crystal & symmetry & case & experimental value & method & remark & result \\
\hline
Ac2 S2 Te1 & P$\bar{3}$m1, no. 164 & - & - & HISS & - & calculated smallest direct gap 3.658 eV \\
Sr2AsI & R-3m & (11-20) surface, 18.2 Å film & - & HISS & - & calculated smallest direct gap 1.896 eV \\
Au1 P1 Sr1 & P6$_3$/mmc, no. 194 & (11$\bar{2}$0) slab, 4.3 Å thick & - & sX-LDA & - & calculated smallest direct gap 1.132 eV \\
As1 Cu1 Se1 & Pnma, no. 62 & (100) slab, 11.6 Å thick & - & r2SCAN+SOC & doubtful: the gap is so narrow that the bands may be crossed or inverted & calculated smallest direct gap 0.028 eV \\
Sb1 Se2 & C2/m, no. 12 & - & - & HSE12s & - & calculated smallest direct gap 1.419 eV \\
orthorhombic lead chloride & - & (001) slab, 10.0 Å thick & PbCl2 (Pnma): band gap 4.86 eV (probably a direct gap, at an unstated temperature, from optical spectra, on microcrystals embedded in NaCl) & GW (G₀W₀@r2SCAN) & - & calculated smallest direct gap 4.822 eV \\
Al1 Ga4 N2 P3 & R3m, no. 160 & (11$\bar{2}$0) slab, 3.6 Å thick & - & HSE12s & - & calculated smallest direct gap 3.237 eV \\
Cd1 Se3 Zn2 & Cc, no. 9 & (010) slab, 6.1 Å thick & - & GW (G₀W₀@r2SCAN) & - & calculated smallest direct gap 3.574 eV \\
Pb2 S3 Sn1 & - & film with its surfaces parallel to the (100) planes, thickness ≈ 8 Å, indexed as {110} in the underlying cubic cell, Zn substituted for the outermost Pb & - & hybrid DFT (HSE06) & - & calculated smallest direct gap 1.356 eV \\
Ir1 Na1 S2 & P$\bar{3}$m1, no. 164 & (10$\bar{1}$0) slab, 15.7 Å thick & - & DFT (LDA) & doubtful: the gap is so narrow that the bands may be crossed or inverted & calculated smallest direct gap 0.136 eV \\
S2 Se4 Sn3 & C2/m, no. 12 & - & - & HSE06@PBE & - & calculated smallest direct gap 1.532 eV \\
Ga2AsBi & I-42d & (110) surface, 6.4 Å film & - & HSE12s+SOC & - & calculated smallest direct gap 0.577 eV \\
SnGe2SeTe2 & Cm & - & - & LAK & - & calculated smallest direct gap 0.331 eV \\
Pb4 S1 Sn1 Te4 & Cm, no. 8 & (010) slab, 9.1 Å thick & - & HSE03 & - & calculated smallest direct gap 1.204 eV \\
strontium peroxide & Immm, no. 71 & (001) slab, 9.7 Å thick & - & DFT-PBEsol & - & calculated smallest direct gap 1.825 eV \\
Cs1 P1 S1 Se2 & Immm, no. 71 & (110) slab, 17.0 Å thick & - & HISS & - & calculated smallest direct gap 2.941 eV \\
La1 O1 P1 Zn1 & P4/nmm, no. 129 & (101) slab, 10.9 Å thick & bulk La1 O1 P1 Zn1 (P4/nmm): band gap 1.5 eV (approximate) & hybrid DFT (HSE06) & - & calculated smallest direct gap 1.841 eV \\
perovskite strontium hafnium sulfide & Pnma, no. 62 & (100) slab, 14.1 Å thick & - & DFT-PBEsol & - & calculated smallest direct gap 1.654 eV \\
H4 Pd1 Rb2 & P4$_2$/mnm, no. 136 & (100) slab, 5.8 Å thick & - & AM05 & - & calculated smallest direct gap 3.413 eV \\
Pb2 S3 Se1 Sn2 & P4mm, no. 99 & (110) slab, 5.9 Å thick & - & DFT (LDA) & - & calculated smallest direct gap 1.456 eV \\
As1 Cs1 H1 & C2/m, no. 12 & (010) slab, 14.1 Å thick & - & MS0 & - & calculated smallest direct gap 0.639 eV \\
Cd2 P4 Sr3 & C2/m, no. 12 & (010) slab, 6.4 Å thick & - & HSEsol & doubtful: the gap is so narrow that the bands may be crossed or inverted & calculated smallest direct gap 0.098 eV \\
Ba2 Se3 & P$\bar{1}$, no. 2 & - & - & hybrid DFT (HSE06) & - & calculated smallest direct gap 2.215 eV \\
Cd3 Se2 Te1 & Imm2, no. 44 & - & - & EV93 & - & calculated smallest direct gap 1.075 eV \\
Ba1 Sb2 Th1 & R$\bar{3}$m, no. 166 & (11$\bar{2}$0) slab, 9.2 Å thick & - & DFT (r2SCAN) & - & calculated smallest direct gap 0.773 eV \\
Ca2SiO4 & C2/c & (001) surface, 5.9 Å film & - & HISS & - & calculated smallest direct gap 6.184 eV \\
As1 Ga1 Mg1 & C2, no. 5 & - & - & hybrid DFT (HSE06) & - & calculated smallest direct gap 0.741 eV \\
Y2Sc5N7 & C2/m & - & - & HISS+SOC & - & calculated smallest direct gap 2.093 eV; hole mass (harmonic mean over directions) 0.376 m_e \\
O12 Sc6 Te1 & R$\bar{3}$, no. 148 & (10$\bar{1}$1) slab, 11.8 Å thick & - & TM & doubtful: the result may have an error that comes from the set-up or the analysis & calculated smallest direct gap 2.803 eV \\
LuHOSe & P21/m & (010) surface, 3.9 Å film & - & hybrid DFT (HSE06) & - & calculated smallest direct gap 3.962 eV \\
Br4 H1 K5 & I4/mmm, no. 139 & - & - & DFT-PBEsol & - & calculated smallest direct gap 3.608 eV \\
ZrRhAs & F-43m & (110) surface, 8.5 Å film & - & DFT (r2SCAN) & - & calculated smallest direct gap 0.231 eV \\